SrPt3 in C2/m, gold substituting for platinum (site 2 of 3), 1 in 27 by HSE06 → electronic density of states near the Fermi level (within about 0.4 eV) 0.443 states/eV per atom
FrHClBr in Pm, neutral bromine vacancy, 32-atom cell by PBEsol → total spin magnetic moment of the cell 1 μB, largest on-site spin moment 0.465 μB
Sn2Ge2S3Se5 in P3m1, neutral sulfur antisite on the tin site (next to 3 S and 3 Se), 36-atom cell, from the pure elements by HSE06+D3(BJ) (remark: doubtful: it includes the strain energy of another functional's geometry) → E_f 2.79 eV
NbNi in P4/mmm by PBEsol → E_f -0.17 eV atom⁻¹ [expt.: NbNi (phase not stated): formation enthalpy -45.2 kJ/mol]
hexagonal cupric sulfide, neutral copper vacancy (4-fold site), 36-atom cell, S-rich by PBEsol → E_f 0.33 eV
ZrMn6GaSn5 in P-6m2, neutral tin self-interstitial, 39-atom cell by PBEsol (remark: doubtful) → total spin magnetic moment of the cell 36.45 μB
VCo3 in Pm-3m, zirconium substituting for vanadium, 1 in 8 by PET-OMAD-S (machine-learned potential) → substitution energy E_sub 0.30 eV
sodium metathioborate in R-3c by r²SCAN → cell parameter a 15.10 Å, cell parameter along the c axis 7.470 Å [expt.: a = 15.118, c = 7.512 Å (diffraction)]